First-principles data

monoclinic RuNiGeSi (P2_1, monoclinic) was studied in r²SCAN, where its volume equals 12.7 Å^3/atom.
tetragonal Ti3ZnAl2 (P4/mmm, tetragonal) was studied in PET-OMat-S (machine-learned potential), where its volume equals 16.0 Å^3/atom.
Experiment gives UGeTe (I4/mmm) a volume of 24.73 Å³/atom (diffraction). Within GGA-PBEsol, tetragonal UGeTe (I4/mmm, tetragonal) is found to have a volume of 23.3 Å^3/atom.
orthorhombic NbVO5 (Pmn2_1, orthorhombic) was studied in rVV10, where its volume equals 13.5 Å^3/atom.